{"compound": "YVO3", "space_group": "Pnma", "system": "(001) surface, 10.4 Å film", "method": "r2SCAN", "workfunction [eV]": 3.42}
{"compound": "VRh3", "space_group": "Pm-3m", "system": "Co substituting for V, 1 in 8", "method": "r2SCAN", "cell parameter a [angstrom]": 3.773, "average nearest-neighbor distance at the 12-coordinate dopant site [angstrom]": 2.680, "per-atom volume change ΔV/V_0 [%]": -0.110}
{"compound": "rhombohedral Ta₂RuNiSi₂", "space_group": "R3m", "method": "MACE-MPA-0 (machine-learned potential)", "volume [Å³/atom]": 16.3}
{"compound": "orthorhombic Ca₂ZnO₃", "space_group": "Immm", "system": "Va(O)⁰ (site 1 of 2), supercell size: 30 atoms", "method": "HSE06", "calculated widest gap in the density of states around E_F [eV]": 2.311, "calculated HOMO-LUMO gap [eV]": 1.561}
{"compound": "rhombohedral RaWF₆", "space_group": "R-3m", "system": "(11-20)-oriented surface, film 3.8 angstroms in thickness", "method": "r2SCAN+SOC", "EA [eV]": 3.30}
{"compound": "orthorhombic InAu₂Sb", "space_group": "Pmmn", "system": "(100)-oriented surface, film 6.5 angstroms in thickness", "method": "LDA", "remark": "doubtful: it includes the strain energy of another functional's geometry", "γ_surf [J/m^2]": 1.00}
{"compound": "monoclinic ZrSe₃ (zirconium triselenide)", "space_group": "P2₁/m", "system": "B(Se) (site 3 of 3), substituted fraction x = 1/24", "method": "r2SCAN+D3(BJ)", "remark": "doubtful: it includes the strain energy of another functional's geometry", "substitutional energy [eV]": 4.26}
{"compound": "CdZnIn4O8", "space_group": "C2/m", "system": "neutral In vacancy (6-fold site), 28-atom cell", "method": "PBEsol", "total spin moment per cell [Bohr magnetons]": 2.996, "largest atomic spin magnetic moment [Bohr magnetons]": 0.352}
{"compound": "orthorhombic La₂RuFeSi₄", "space_group": "Amm2", "system": "Va(Ru)⁰, relative to the pure elements, supercell of 32 atoms", "method": "HSE06", "remark": "doubtful: it includes the strain energy of another functional's geometry", "E_f [eV]": 2.58}
{"compound": "CaRh2GaSi", "space_group": "P4/nmm", "system": "(100) surface, 4.1 Å film", "method": "PBEsol", "workfunction [eV]": 3.95}
{"compound": "monoclinic Ti₈C₂N₃", "space_group": "C2/m", "method": "PBEsol", "remark": "without LO-TO splitting", "highest-frequency Γ mode without LO–TO splitting [cm-1]": 692}
{"compound": "Cd4HgS3Se2", "space_group": "R3m", "system": "(010) surface, 4.2 Å film", "method": "HSE06", "calculated direct band gap [eV]": 2.719}
{"compound": "tetragonal TaNbRu₆", "space_group": "I4/mmm", "system": "Hf(Ta), substituted fraction x = 1/4", "method": "HSE06", "substitutional energy [eV]": 0.16}
{"compound": "cubic SnCoGe", "space_group": "F-43m", "system": "(110)-oriented surface, film 18.7 angstroms in thickness", "method": "rMS-RPBEl", "remark": "doubtful: it includes the strain energy of another functional's geometry", "γ_surf [J/m^2]": 1.03}
{"compound": "tetragonal Au₅AgGa", "space_group": "P4/mmm", "method": "HSE06", "density of states within about 0.4 eV of the Fermi energy [states/eV per atom]": 0.249}
{"compound": "tetragonal MnNiAl₂", "space_group": "P4/mmm", "method": "rVV10", "density of states within about 0.4 eV of the Fermi energy [states/eV per atom]": 0.491, "spin polarization P close to the Fermi level [%]": -23.87, "largest atomic spin magnetic moment [Bohr magnetons]": 2.138, "MAE (positive for easy axis) [meV atom⁻¹]": 0.104, "magnetocrystalline anisotropy constant K (K > 0 for an easy axis) [MJ/m³]": 1.319, "m_L (most magnetic element) [Bohr magnetons]": 0.026}
{"compound": "tetragonal YSc₂Al", "space_group": "P4mm", "system": "Pb(Al), substituted fraction x = 1/8", "method": "r2SCAN", "density of states within about 0.4 eV of the Fermi energy [states/eV per atom]": 1.140}
{"compound": "stannite Cu₂ZnSiTe₄", "system": "B(Si), substituted fraction x = 1/4", "method": "r2SCAN+SOC", "remark": "doubtful: it includes the strain energy of another functional's geometry", "substitutional energy [eV]": 1.02}
{"compound": "rhombohedral MgAgCl₃", "space_group": "R-3", "method": "PBEsol", "elastic constant C33 [GPa]": 49.70, "elastic constant C44 [GPa]": 3.09, "Poisson's ratio (Hill)": 0.422, "aggregate compressional wave velocity V_P [km s⁻¹]": 3.825, "shear sound speed (polycrystalline) [km s⁻¹]": 1.406, "Debye temperature (elastic) [K]": 170.7}
{"compound": "tetragonal Ca₂NbPt₃Ge₄", "space_group": "P-4m2", "system": "Pt(Ge)⁰ (site 2 of 3), supercell size: 30 atoms", "method": "r2SCAN", "density of states within about 0.4 eV of the Fermi energy [states/eV per atom]": 0.481}
{"compound": "monoclinic PbBiO₂F", "space_group": "P2₁/m", "system": "In(Pb), substituted fraction x = 1/6", "method": "optPBE-vdW", "total spin moment per cell [Bohr magnetons]": 0.999, "largest atomic spin magnetic moment [Bohr magnetons]": 0.294}
{"compound": "Cs2AgFeCl6", "space_group": "Fm-3m", "system": "neutral Cl vacancy, 40-atom cell", "method": "HSE06", "remark": "not the ground state; doubtful: the run may have ended in a false, metastable or unconverged electronic or spin state", "calculated widest gap in the density of states around E_F [eV]": 0.728, "calculated HOMO-LUMO gap [eV]": 0.000, "largest atomic spin magnetic moment [Bohr magnetons]": 4.167, "measured": "undoped Cs2AgFeCl6 (Fm-3m): band gap = 1.55 eV"}
{"compound": "TaPd9Ga2", "space_group": "I4/mmm", "method": "r2SCAN", "volume [Å³/atom]": 14.8}
{"compound": "W2Co3Cu2Ni", "space_group": "C2", "method": "SevenNet-0 (machine-learned potential)", "volume [Å³/atom]": 12.3}
{"compound": "tetragonal SrScSn", "space_group": "P4/nmm", "system": "(100)-oriented surface, film 4.8 angstroms in thickness", "method": "MS1", "remark": "doubtful: it includes the strain energy of another functional's geometry", "γ_surf [J/m^2]": 0.79}
{"compound": "monoclinic In₄N₃As", "space_group": "Cm", "system": "Si(In) (next to 4 N), substituted fraction x = 1/16", "method": "HSE06", "density of states within about 0.4 eV of the Fermi energy [states/eV per atom]": 0.072}
{"compound": "rhombohedral LaPdGaAl", "space_group": "R3m", "system": "(11-20)-oriented surface, film 6.4 angstroms in thickness", "method": "MGGAC", "workfunction [eV]": 3.87}
{"compound": "monoclinic Tl₂PbHfSe₄", "space_group": "C2/c", "system": "Hfᵢ⁰, relative to the pure elements, supercell of 32 atoms", "method": "PET-OMAD-S (machine-learned potential)", "E_f [eV]": 1.60}
{"compound": "rhombohedral LaNiCu₂", "space_group": "R3m", "system": "Cu(Ni)⁰, supercell size: 32 atoms", "method": "HSE06", "density of states within about 0.4 eV of the Fermi energy [states/eV per atom]": 0.429}
{"compound": "Ta2RuCoNi4", "space_group": "Cmmm", "method": "r2SCAN", "K_0 [GPa]": 256}
{"compound": "trigonal CaSn₂Te₃", "space_group": "P-3m1", "system": "(11-20)-oriented surface, film 11.1 angstroms in thickness", "method": "PBEsol", "calculated band gap [eV]": 0.34}
{"compound": "orthorhombic CaPbO₃ (calcium metaplumbate)", "space_group": "Pnma", "system": "(100)-oriented surface, film 8.9 angstroms in thickness", "method": "MS-B86bl", "VBM depth below vacuum [eV]": 5.98}